Calculated properties

When unstrained CuCl (F-43m) is measured, the hole mass is 2 m_e (from emission band temperature shift, exciton-electron collision emission). Calculations on β-CuCl (+0.8% axial strain in the [1-100] direction) with LDA yield a hole mass (harmonic mean over directions) of 0.690 m_e. Calculations on MnFe3 in P4/mmm, no. 123 (+1% equibiaxial strain in (110)) with LDA yield a net magnetic moment of 1.80 μB/atom. Calculations on GaAl5P3As3 in P3m1, no. 156 with r2SCAN yield a mean electron effective mass of 0.36 m_e. Calculations on VCo3N in Pm-3m, no. 221 (+1% equibiaxial strain in (001)) with PBEsol yield a net magnetic moment of 0.95 μB/atom. When unstrained CaFeSi2O6 (C2/c) is measured, the volume is 11.25 Å³/atom (diffraction). With PET-OMat-S (machine-learned potential), we obtain for CaFeSi2O6 in C2/c (-0.75% uniaxial strain along [001]) a volume of 11.7 Å³/atom. With PBE, we obtain for Ag3Cd in P63/mmc (+2% uniaxial strain along [11-20], other dimensions held) a density of states within about 0.2 eV of the Fermi level of 0.226 states/eV per atom. With LDA, we obtain for B4N3P in Pmm2, no. 25 (remark: doubtful: it includes the strain energy of another functional's geometry) a formation energy of -0.72 eV/atom. Calculations on ScAlO3 perovskite in Pnma with PBEsol yield a computed band gap of 4.63 eV. When unstrained AlN (wurtzite, P63mc) is measured, the static permittivity is 8.5 (300 K). Calculations on wurtzite AlN (with the lattice vectors of GaN) with r2SCAN+D3(BJ) yield a static dielectric constant of 9.0. With r2SCAN, we obtain for a sheet of MoSSe (+1.5% biaxial strain in its plane) (remark: doubtful) an ionization energy of 5.56 eV. When unstrained Sr2NiTeO6 (C2/m) is measured, the volume is 12.34 Å³/atom (diffraction). Calculations on Sr2NiTeO6 in I4/m (-0.5% uniaxial strain along [001]) with MACE-MPA-0 (machine-learned potential) (remark: not the ground state) yield a volume of 13.0 Å³/atom. Calculations on a sheet of CuTe2Cl with HSE06 yield an electron affinity of 3.96 eV.